Computed values

At the r²SCAN level, BaGa2H2 (P-3m1) shows a cell volume per atom of 17.5 A^3/atom. In experiments on it, the volume is 17.40 Å³/atom (diffraction). At the r²SCAN level, ordered Ge0.2Si0.8 (I-4m2) (at 1 GPa) shows a cell volume per atom of 20.4 A^3/atom. According to PET-OMat-S (machine-learned potential), RuNi2Ag (R-3m) has a formation energy of 0.22 eV per atom. According to PET-MAD-S 1.6+D3(BJ) (machine-learned potential), La4TeSe3At4 (Cm) has a cell volume per atom of 39.6 A^3/atom.